First-principles data

DFT-PBEsol run on RhPt₃ in Pm3̄m, #221 finished: density = 19.52 g/cm3, average distance from each atom to its closest neighbor = 2.745 Å, unit cell dimension a = 3.883 Å, mean bond length at the Pt site for 12-fold coordination = 2.745 Å, mean bond length at the Rh site for 12-fold coordination = 2.745 Å
DFT-PBEsol run on Ba3Al3SiGe2H3 in R3 finished: density = 4.511 g/cm3, average distance from each atom to its closest neighbor = 2.145 Å, unit cell dimension a = 7.479 Å, c-axis lattice parameter = 15.26 Å, mean bond length at the Ge site for 3-fold coordination = 2.537 Å, mean bond length at the Si site for 3-fold coordination = 2.509 Å
DFT-PBEsol run on Ga₃PN₂ in I4̄m2, #119 finished: density = 5.337 g/cm3, average distance from each atom to its closest neighbor = 2.044 Å, unit cell dimension a = 3.420 Å, c-axis lattice parameter = 14.26 Å, average N-site bond length (4 nearest neighbors) = 2.001 Å
DFT-PBEsol run on fluorite-type niobium dihydride finished: density = 6.836 g/cm3, average distance from each atom to its closest neighbor = 1.956 Å, unit cell dimension a = 4.518 Å, average Nb-site bond length (8 nearest neighbors) = 1.956 Å [measured: a = 4.563 Å (fluorite type)]
DFT-PBEsol run on Ga₂AlAs₃ in Imm2, #44 finished: density = 4.754 g/cm3, average distance from each atom to its closest neighbor = 2.452 Å, unit cell dimension a = 4.013 Å, length of lattice vector b = 12.03 Å, c-axis lattice parameter = 5.661 Å, average As-site bond length (4 nearest neighbors) = 2.455 Å
DFT-PBEsol run on Ni2ZrSi2 in I4/mmm finished: density = 6.551 g/cm3, average distance from each atom to its closest neighbor = 2.374 Å, unit cell dimension a = 3.733 Å, c-axis lattice parameter = 9.635 Å, average Ni-site bond length (4 nearest neighbors) = 2.247 Å [measured: a = 3.75, c = 9.68 Å (diffraction)]
DFT-PBEsol run on titanium(II) sulfide in P4/nmm, #129 finished: density = 4.493 g/cm3, average distance from each atom to its closest neighbor = 2.438 Å, unit cell dimension a = 3.332 Å, c-axis lattice parameter = 5.321 Å, average Ti-site bond length (6 nearest neighbors) = 2.512 Å [measured: TiS (rhombohedral, high temperature form): density = 4.5 g/cm³]
DFT-PBEsol run on pyrite-type osmium disulfide finished: density = 9.637 g/cm3, average distance from each atom to its closest neighbor = 2.279 Å, unit cell dimension a = 5.597 Å, average Os-site bond length (6 nearest neighbors) = 2.337 Å [measured: density = 9.47 g/cm³ (cubic), a = 5.619 Å (pyrite)]
DFT-PBEsol run on AgPdSn₂ in P3̄m1, #164 finished: density = 8.936 g/cm3, average distance from each atom to its closest neighbor = 2.738 Å, unit cell dimension a = 4.168 Å, c-axis lattice parameter = 5.578 Å, average Pd-site bond length (8 nearest neighbors) = 2.738 Å
DFT-PBEsol run on TiTaN₂ in P3̄m1, #164 finished: density = 10.53 g/cm3, average distance from each atom to its closest neighbor = 2.160 Å, unit cell dimension a = 2.904 Å, c-axis lattice parameter = 5.549 Å, average Ti-site bond length (6 nearest neighbors) = 2.144 Å
DFT-r2SCAN run on KSnP in P6₃/mmc, #194 finished: density = 3.307 g/cm3, average distance from each atom to its closest neighbor = 3.014 Å, unit cell dimension a = 4.630 Å, c-axis lattice parameter = 10.21 Å, average Sn-site bond length (3 nearest neighbors) = 2.673 Å
DFT-PBEsol run on CuPt in P4/mmm, #123 finished: density = 16.18 g/cm3, average distance from each atom to its closest neighbor = 2.625 Å, mean bond length at the Pt site for 12-fold coordination = 2.661 Å, mean bond length at the Cu site for 12-fold coordination = 2.661 Å [measured: CuPt (hongshiite, R-3m): density = 15.75 g/cm³]
DFT-PBEsol run on ZrAg2Cd in Fm-3m finished: density = 9.441 g/cm3, average distance from each atom to its closest neighbor = 2.883 Å, unit cell dimension a = 6.657 Å, average Zr-site bond length (8 nearest neighbors) = 2.883 Å
DFT-PBEsol run on GaScN₂ in P3m1, #156 finished: density = 4.636 g/cm3, average distance from each atom to its closest neighbor = 1.994 Å, unit cell dimension a = 3.334 Å, c-axis lattice parameter = 10.62 Å, average Sc-site bond length (4 nearest neighbors) = 2.059 Å
DFT-PBEsol run on B2 rhodium aluminide in Pm3̄m, #221 finished: density = 8.216 g/cm3, average distance from each atom to its closest neighbor = 2.574 Å, unit cell dimension a = 2.972 Å, mean bond length at the Rh site for 8-fold coordination = 2.574 Å [measured: density = 8.1 g/cm³ (X-ray), a = 2.986 Å (CsCl type)]
DFT-r2SCAN run on Ta₃TiC₂ in P3m1, #156 finished: density = 12.49 g/cm3, average distance from each atom to its closest neighbor = 2.173 Å, unit cell dimension a = 3.095 Å, c-axis lattice parameter = 9.854 Å, average Ti-site bond length (3 nearest neighbors) = 2.153 Å